With r2SCAN meta-GGA, we obtain for CsRbGa2O(BO3)2 (C2221) a magnetic moment per atom of 0.00 μB per atom.
With r2SCAN meta-GGA, we obtain for Ca16La7ZnSb8O48 (P1) (remark: the magnetic order is undecided) a magnetic moment per atom of 0.01 μB per atom.
With r2SCAN meta-GGA, we obtain for RuP3O9 (P-1) a magnetic moment per atom of 0.00 μB per atom.
Calculations on NaLaCuWO$_6$ (#11) with HSE06 hybrid DFT yield a magnetic moment per atom of 0.00 μB per atom.
With r2SCAN meta-GGA, we obtain for CsKAgPO$_4$ (#62) a magnetic moment per atom of 0.00 μB per atom.
With r2SCAN meta-GGA, we obtain for RbTlCa6Nb16O32 (P2) a magnetic moment per atom of 0.00 μB per atom.
Calculations on Cd2HfO4 (P4122) with r2SCAN meta-GGA yield a magnetic moment per atom of 0.00 μB per atom.
Calculations on LiCuHgSiS$_4$ (#82) with HSE06 hybrid DFT yield a magnetic moment per atom of 0.00 μB per atom.
Calculations on Re$_4$IrN (#187) with r2SCAN meta-GGA yield a magnetic moment per atom of 0.00 μB per atom.
Calculations on LiGdZn14Ge16As24P8 (P1) with r2SCAN meta-GGA (remark: the magnetic order is undecided) yield a magnetic moment per atom of 0.11 μB per atom.
With r2SCAN meta-GGA, we obtain for orthorhombic dicobalt phosphide a magnetic moment per atom of 0.00 μB per atom.
Calculations on Sr$_4$AcAsSe$_4$ (#139) with r²SCAN+rVV10 yield a magnetic moment per atom of 0.00 μB per atom.
Calculations on GaNb2O5 (P21/m) with r2SCAN meta-GGA yield a magnetic moment per atom of 0.00 μB per atom.
Calculations on Zr$_4$Al$_2$N (#51) with DFT (PBEsol) yield a magnetic moment per atom of 0.00 μB per atom.
With HSE06 hybrid DFT, we obtain for BaCu2O2 (I41/amd) a magnetic moment per atom of 0.00 μB per atom.
With r2SCAN meta-GGA, we obtain for iron palladium (#129) a magnetic moment per atom of 1.70 μB per atom. When Fe0.5Pd0.5 (alloy, Fm-3m) is measured, the saturation moment per atom is 1.586 μB.
Calculations on ordered AlSb$_{0.5}$As$_{0.5}$ (#25) with r²SCAN+rVV10 yield a magnetic moment per atom of 0.00 μB per atom.
With r2SCAN meta-GGA, we obtain for ScNbFeAl$_3$ (#166) a magnetic moment per atom of 0.35 μB per atom.
Calculations on Ag2GeS3 (Cmc21) with r²SCAN+rVV10 yield a magnetic moment per atom of 0.00 μB per atom.
Calculations on CsRh2Sb2 (I4/mmm) with r²SCAN+rVV10 yield a magnetic moment per atom of 0.00 μB per atom.
With r2SCAN meta-GGA, we obtain for Ag$_2$MgHfO$_4$ (#15) a magnetic moment per atom of 0.00 μB per atom.
With r2SCAN meta-GGA, we obtain for Tc$_9$Al$_8$Ge$_{10}$ (#25) a magnetic moment per atom of 0.00 μB per atom.
Calculations on Sc$_2$MoSi$_2$ (#127) with r2SCAN meta-GGA yield a magnetic moment per atom of 0.00 μB per atom.
Calculations on Y$_2$ThSiON$_4$ (#36) with r2SCAN meta-GGA yield a magnetic moment per atom of 0.00 μB per atom.
With r²SCAN+rVV10, we obtain for V3O7 (Cc) a magnetic moment per atom of 0.10 μB per atom.
Calculations on Ba$_2$O (#72) with r2SCAN meta-GGA (remark: the magnetic order is undecided) yield a magnetic moment per atom of 0.07 μB per atom.
With r²SCAN+D4, we obtain for lanthanum diiodide (#164) (remark: the magnetic order is undecided) a magnetic moment per atom of 0.04 μB per atom.
With r2SCAN meta-GGA, we obtain for TiTa$_3$Co$_8$Ga$_3$Si (#221) a magnetic moment per atom of 0.50 μB per atom.
With HSE06 hybrid DFT, we obtain for Ba3Sr9Bi4I6Br6 (P4/mmm) a magnetic moment per atom of 0.00 μB per atom.
With r²SCAN+rVV10, we obtain for Tl$_2$ReTc$_3$O$_{16}$ (#82) a magnetic moment per atom of 0.00 μB per atom.
With r2SCAN meta-GGA, we obtain for Rb2Pt2CuAg (C2/m) a magnetic moment per atom of 0.00 μB per atom.
Calculations on CrSi2-type WAl2 (P6222) with r2SCAN meta-GGA yield a magnetic moment per atom of 0.00 μB per atom.